Simulation summary

[DFT-r2SCAN] Li3NaC2O6 (#164): energy of formation = -1.84 eV per atom
[DFT-HSE06] M-type TaGdO4 (#15), lanthanum-on-gadolinium substitution, site fraction 1/4 (remark: doubtful: it includes the strain energy of another functional's geometry): substitution energy = -0.01 eV
[PBEsol+DMFT] In2Co (#140): largest lasting moment of a d shell in the paramagnet = 0.238 μB, largest instantaneous moment of a d shell = 1.403 μB, mass enhancement of the quasiparticles = 1.397
[DFT-PBEsol] L12 Rh3Ta(1 1 1) surface, 13.3-Å-thick slab: surface energy = 2.76 J/m²
[GAM] Zn3PdRh2 (#123), neutral interstitial hydrogen, 24 atoms/cell: density of states within about 0.4 eV of the Fermi level = 0.421 states/eV per atom
[DFT-r2SCAN] Cu4Pd2Ca2P5 (#139), neutral calcium vacancy, 26-atom simulation cell, with respect to the elemental phases: defect formation energy = 3.24 eV
[DFT-PBEsol] LiCl2 (P-1), neutral Cl vacancy (1-fold site), 24-atom cell: mean outward shift of the defect site's first shell of neighbours = 0.277 Å, largest shift of a host atom = 0.313 Å
[DD-r2SCANH] InSc5Y2N8 (#123), neutral scandium vacancy (site 1 of 2), 32 atoms/cell (remark: doubtful: the moment doesn't fit the electron count, so bands are partly filled on this k-mesh): calculated widest gap near the Fermi level = 0.805 eV, calculated gap between filled and empty levels = 0.000 eV, net spin moment of the cell = 1.748 μB, largest spin moment on one atom = 0.267 μB
[rVV10] MoTaS3Se (#8), freestanding sheet, layer number N = 1: energy of formation = -0.85 eV per atom
[HSE12s] BiTlNaRb, (11-20)-oriented film, ~11 Å thick, indexed on the ordered crystal's axes: calculated smallest direct gap = 1.020 eV
[MGGAC] Sn2Si5 (#1): density of states within about 0.4 eV of the Fermi level = 0.041 states/eV per atom
[vdW-DF3-opt2] InAsS3, phosphorus-on-arsenic substitution in a sheet, site fraction 1/4 (remark: doubtful: it includes the strain energy of another functional's geometry): substitution energy = 0.19 eV
[DFT (LDA)] kesterite Cu2ZnGeS4 (I-4), In substituting for Zn, 1 in 4: calculated widest gap near the Fermi level = 0.270 eV, calculated gap between filled and empty levels = 0.000 eV [expt.: undoped Cu2ZnGeS4 (I-4): band gap 2.25 eV (single crystal, spectroscopic ellipsometry at room temperature)]
[DFT (LDA)] Ba2Ag2CoO2Se2 (I4/mmm): density of states within about 0.2 eV of the Fermi level = 0.506 states/eV per atom, spin polarisation near the Fermi level = -82.40 %, largest spin moment on one atom = 1.949 μB [expt.: ordered moment 3.97 μB (for Co, 5 K, powder neutron diffraction)]
[HSE12s] Sr2MgAu4Ge3 (C222), In substituting for Ge (4-fold site), 1 in 9: density of states within about 0.4 eV of the Fermi level = 0.380 states/eV per atom
[DFT-HSE06] TiW2Si2C5 (#156), neutral silicon vacancy (site 2 of 2), 40 atoms/cell (remark: doubtful: the average over energy may be far from the value at the Fermi level itself, and can even change the other way): density of states within about 0.4 eV of the Fermi level = 0.219 states/eV per atom
[MACE-MPA-0 (machine-learned potential)] PbCo2Ir2GeO12 (#157): shear modulus (Hill average) = 33.25 GPa, Young's modulus (Hill average) = 88.38 GPa, highest zone-centre vibration of the computed cell = 583.1 cm⁻¹, energy of mixing from IrCoPbO6 and IrCoGeO6 in the P-31m structure = -11.49 meV/atom, Poisson's ratio (Hill average) = 0.329, longitudinal speed of sound in a polycrystal = 4.040 km/s
[HSE12] CuFeHf2(1 1 0) surface (#123), 4.4-Å-thick slab: density of states within about 0.2 eV of the Fermi level = 0.435 states/eV per atom, spin polarisation near the Fermi level = 3.08 %, largest spin moment on one atom = 2.348 μB
[PET-MAD-S 1.6+D3(BJ) (machine-learned potential)] HgCu2SiTe4 (#31): bulk modulus = 55 GPa
[r2SCAN+SOC] TaH2 (Fm-3m), (111) surface, 20.8 Å film: surface energy = 1.02 J/m²
[DFT-HSE06] InNi3Mg2 (#194), neutral nickel vacancy, 36 atoms/cell: density of states within about 0.4 eV of the Fermi level = 0.418 states/eV per atom
[DFT-PBEsol] Ba6PN2 (#12) (remark: doubtful: it relaxed to a cell whose proportions differ from the given one's by over 8%): calculated band gap = 0.00 eV
[LAK] Cu4Ag3 (#107): density of states within about 0.4 eV of the Fermi level = 0.275 states/eV per atom
[HSE06+D3(BJ)] ZrIBr2 (#63), selenium-on-bromine substitution, site fraction 1/16: substitution energy = 0.32 eV